With r²SCAN, we obtain for a P_{S} center (next to 1 Cu and 3 Zn) in CuZnS2 (P3m1, #156) (biaxial ε∥ = +2% on (0001), 5.56% P) a mean density of states in a window of roughly ±0.4 eV centred on EF of 0.545 states/eV per atom.
Calculations on the (11-20) surface of GaAlP2 (P3m1) (5.8 Å film) with GGA-PBE yield a surface formation energy of 0.79 J m-2.
With PET-OMat-S (machine-learned potential), we obtain for the (11-20) surface of GaAl3Sb4 (R3m) (4.4 Å film) a surface formation energy of 0.44 J m-2.
With optB86b-vdW, we obtain for the cubic CdF2 (110) surface (7.5 Å slab) (remark: doubtful: it includes the strain energy of another functional's geometry) a surface formation energy of 0.68 J m-2.
Calculations on the (110) surface of CoNiSi4 (I41/amd) (5.7 Å film) with DFT-LDA yield a WF of 5.08 eV.
Calculations on C14 ZrAl2 (P63/mmc) with r²SCAN yield a volume per atom of 17.6 Å³ per atom.
Calculations on a (110) film of InP (about 8 Å thick) with PBE0@PBE yield an electron affinity of 3.33 eV.
Calculations on the TiIrO4 (010) surface (Cmmm, #65) (9.8 Å slab) with GGA-PBE yield a mean nearest-neighbor separation of 1.944 Å, a slab thickness d between the centres of the outermost atoms of 9.057 Å and a minimum interatomic distance of 1.826 Å.
With WC, we obtain for a 2D sheet of W2MoS6 (Cm, #8) (3 monolayers) (remark: doubtful) an electron affinity of 4.12 eV.
Calculations on a V_{Si}^0 center (site 6 of 9) in ordered Sn0.1Si0.9 (Cm, #8) (30-atom supercell, Si-rich conditions) with DFT-LDA (remark: doubtful: it includes the strain energy of another functional's geometry) yield an energy of formation of 3.36 eV.
With r²SCAN, we obtain for the rutile-type ZrO2 (100) surface (4.9 Å slab) an ionization potential of 7.92 eV.
Calculations on a 2D sheet of ordered Sn0.5Ge0.5Te0.25Se1.75 with r²SCAN yield a ΔHf of -0.20 eV per atom.
With GGA-PBE, we obtain for a N_{O} center (4-fold site) in ordered Sn0.5Si0.5O2 (Cmmm, #65) (3.12% N doping, +3% biaxial strain in the (010) plane ({110} in the parent tetragonal cell)) a net spin magnetic moment per cell of 1 μB and a maximum spin magnetic moment on a single atom of 0.583 μB.
In the lab, GaN (P63mc) shows an electron affinity of 4 eV. Calculations on the zinc-blende GaN (110) surface (F-43m, #216) (8.0 Å slab) with GGA-PBE yield an electron affinity of 4.32 eV.
In experiments on SiO2 (P43212), the volume is 14.36 Å³/atom (301 K, diffraction). With rigid-ion Morse (force field), we obtain for α-cristobalite SiO2 (P43212, #96) a volume per atom of 13.3 Å³ per atom.
Calculations on Hf2ZrS3Se3 (Cm) with DFT-LDA (remark: doubtful) yield an average electron effective mass of 0.46 mₑ.